Computed values

When vacancy-ordered double perovskite cesium hexachlororuthenate is calculated with GGA-PBE, the V/N is 32.6 Å^3/atom.
When LuO7RbTa2 [I-4m2, #119] is calculated with HSE, the V/N is 13.7 Å^3/atom.
We ran r²SCAN on CuLi2O4V [Pmn21, #31] and found that its V/N is 10.8 Å^3/atom.
Experimentally, NaMnF3 (Pnma) has a volume of 12.76 Å³/atom (diffraction). We ran r²SCAN+U+rVV10 on orthorhombic perovskite sodium manganese trifluoride and found that its V/N is 12.4 Å^3/atom.
We ran r²SCAN on FeHMn8 [I4/mmm, #139] and found that its V/N is 12.7 Å^3/atom.
We ran r²SCAN+rVV10 on BiHgAuS3 [Cc] and found that its V/N is 25.4 Å^3/atom.
When Ge2Mn3Sb [P-6m2, #187] is calculated with r²SCAN, the V/N is 17.0 Å^3/atom.
When C4RhSc2Zr [Immm, #71] (spin-restricted) is calculated with r²SCAN, the V/N is 11.8 Å^3/atom.
We ran PBE0 on KBrF6 (potassium hexafluorobromate) [F-43m, #216] and found that its V/N is 19.6 Å^3/atom.
When Cu4S3Tl [P4/mmm, #123] is calculated with HSEsol, the V/N is 17.0 Å^3/atom.
When BaP2Pd2 [P4/mmm, #123] is calculated with r²SCAN+rVV10, the V/N is 20.6 Å^3/atom.
When CuSb2Y [P4/nmm, #129] is calculated with r²SCAN, the V/N is 22.9 Å^3/atom.
Measurements on Li2GeO3 (Cmc21) find a volume of 10.66 Å³/atom (diffraction). When Li2GeO3 (lithium metagermanate) [Cmc21, #36] is calculated with r²SCAN0, the V/N is 10.4 Å^3/atom.
When B4UV [Cmmm, #65] is calculated with r²SCAN, the V/N is 10.1 Å^3/atom.
When CsInSn2Te6 [P1, #1] is calculated with GGA-PBEsol, the V/N is 38.2 Å^3/atom.
When As2K2Pd [Cmcm, #63] is calculated with r²SCAN, the V/N is 26.8 Å^3/atom.
When Na6Si2O7 (sodium pyrosilicate) [R-3, #148] is calculated with GGA-PBEsol, the V/N is 12.2 Å^3/atom.
We ran r²SCAN+rVV10 on KTlZnCl4 [P21/m] and found that its V/N is 27.5 Å^3/atom.
As measured, VF3 (R-3c) has a volume of 12.95 Å³/atom (diffraction). We ran r²SCAN on VF3 (vanadium(III) fluoride) [Im-3, #204] and found that its V/N is 13.0 Å^3/atom.
When Al2BiNa3Sn2 [Cmcm, #63] is calculated with r²SCAN+rVV10, the V/N is 26.6 Å^3/atom.
When U3Si2 (triuranium disilicide) [P4/mbm, #127] (spin-restricted) is calculated with r²SCAN, the V/N is 19.6 Å^3/atom.
We ran r²SCAN on FLiNa6Se3 [P63mc, #186] and found that its V/N is 21.7 Å^3/atom.
We ran r²SCAN on Au2ScSi2 [I4/mmm, #139] and found that its V/N is 17.6 Å^3/atom.
When CaH4Ir2 [I41/a, #88] is calculated with r²SCAN, the V/N is 9.6 Å^3/atom.
Experiment gives CrOBr (Pmmn) a volume of 17.40 Å³/atom (diffraction). We ran r²SCAN+U on CrOBr (chromium oxybromide) [Pmmn, #59] and found that its V/N is 18.1 Å^3/atom.
Experimentally, Fe2Mo3O8 (P63mc) has a volume of 11.16 Å³/atom (diffraction). We ran r²SCAN+U on Fe2Mo3O8 [R3m] and found that its V/N is 11.7 Å^3/atom.
We ran r²SCAN on KAlICl3 [Pna21] and found that its V/N is 34.4 Å^3/atom.
When Li2O2Pb [Pmn21, #31] (spin-restricted) is calculated with r²SCAN, the V/N is 13.8 Å^3/atom.
We ran GGA-PBE on BaTe2Yb [R-3m, #166] and found that its V/N is 37.2 Å^3/atom.
When Lu2O2S (lutetium oxysulfide) [Pnma, #62] is calculated with r²SCAN, the V/N is 15.4 Å^3/atom.
When INaO6Ra2 [Fm-3m, #225] is calculated with r²SCAN, the V/N is 15.3 Å^3/atom.
We ran r²SCAN+rVV10 on F6MgPdRb2 [I4/mmm, #139] and found that its V/N is 15.1 Å^3/atom.